r2SCAN+rVV10 run on BN in P63/mmc finished: computed band gap = 4.19 eV [measured: band gap = 6.4 eV (hexagonal, approximate)]
PET-OMat-S (machine-learned potential) run on SnGe2O6 in C222 finished: volume = 18.7 Å^3/atom
PBE run on CdIBr in P4/nmm finished: volume = 33.1 Å^3/atom
PBE run on In2SbAs in P-4m2 finished: ΔHf = -0.16 eV atom⁻¹
PBEsol run on HgSnNAs in R3m, on the lattice of CdSnNAs finished: mean nearest-neighbour (NN) spacing = 2.330 Å, Hg-site bond distance averaged over the first neighbor shell = 2.258 Å
LDA run on L11 NiCu in R-3m, -3.6% biaxial strain in the (0001) plane finished: DOS near EF (about ±0.2 eV) = 0.748 states/eV per atom, mean Fermi speed = 3.989 10⁵ m/s
HSE06@PBE run on LaAl2BO6 in R32 finished: computed direct band gap = 4.929 eV
SevenNet-l3i5 (machine-learned potential) run on Zr5Al2C3 in R-3m, -1.5% biaxial strain in the (0001) plane finished: energy relative to the unstrained structure = 6.310 meV atom⁻¹, average in-plane stress (tensile positive) = -4.160 GPa
PBEsol run on W5Ge3 in I4/mcm finished: ΔHf = 0.13 eV atom⁻¹
LDA run on Sc3InN4 in I4/mmm finished: computed direct band gap = 0.575 eV
PBE run on NaCoZr2Cl11 in C2/m finished: magnetic moment = 0.20 μB per atom
PBEsol run on elpasolite Cs2LiLaI6 finished: ΔHf = -1.67 eV atom⁻¹
PBE+D3(BJ) run on AgSbO2 in C2/m finished: computed direct band gap = 1.826 eV
r2SCAN run on CsGaF4 in I-4m2 (remark: without LO-TO splitting) finished: highest Γ-point phonon frequency = 624 cm⁻¹
PBEsol run on PtPd2NiSi4 in Pm, +2% uniaxial strain along [100], other dimensions held finished: mean nearest-neighbour (NN) spacing = 2.383 Å, shortest Pd–neighbor distance in the first coordination shell = 2.423 Å, maximum first-shell bond length around palladium = 2.891 Å
PBE run on ScInGa2O6 in R3 (remark: doubtful) finished: directional harmonic mean hole mass ⟨1/mh*⟩⁻¹ = 1.832 m0
PBEsol run on InGaMgO4 in R3m, +3% biaxial strain in the (0001) plane, other dimensions held finished: mean nearest-neighbour (NN) spacing = 2.018 Å, shortest In–neighbor distance in the first coordination shell = 2.235 Å, maximum first-shell bond length around indium = 2.259 Å
PBE run on WCrB8 in C2/m finished: volume = 8.0 Å^3/atom
PBEsol+D3 run on rock-salt AgCl in Fm-3m, +0.75% uniaxial strain along [110] finished: volume = 19.6 Å^3/atom [measured: unstrained AgCl (Fm-3m): volume = 21.33 Å³/atom (diffraction)]
PBEsol run on LaBi2 in Cmce, +1% biaxial strain in the (010) plane (remark: doubtful) finished: DOS near EF (about ±0.4 eV) = 0.451 states/eV per atom
SCAN run on PtSi in P213 finished: computed band gap = 0.00 eV [measured: PtSi (B31, Pnma): band gap = 0 eV (a metal, no gap)]
LAK run on W3MoS2Se6 in P3m1, -3% uniaxial strain along [1-100] finished: computed band gap = 0.84 eV
PBE0@PBE run on WMoS2Se2 in Cm, +1.5% biaxial strain in the (100) plane finished: computed band gap = 1.86 eV [measured: WMoS2Se2 (alloy, P63/mmc): optical gap = 1.74 eV (nanostructure, UV-Vis absorbance)]
PBE run on Na2HCl in R-3m finished: Debye characteristic temperature from elastic data = 325.5 K